Computed values

| formula | system | method | atomic volume [Å³/atom] | measured |
|---|---|---|---|---|
| TiN | pressure: 1.5 GPa | MEAM (force field) | 9.5 | TiN (Fm-3m) at ambient pressure: volume = 9.51 Å³/atom (diffraction) |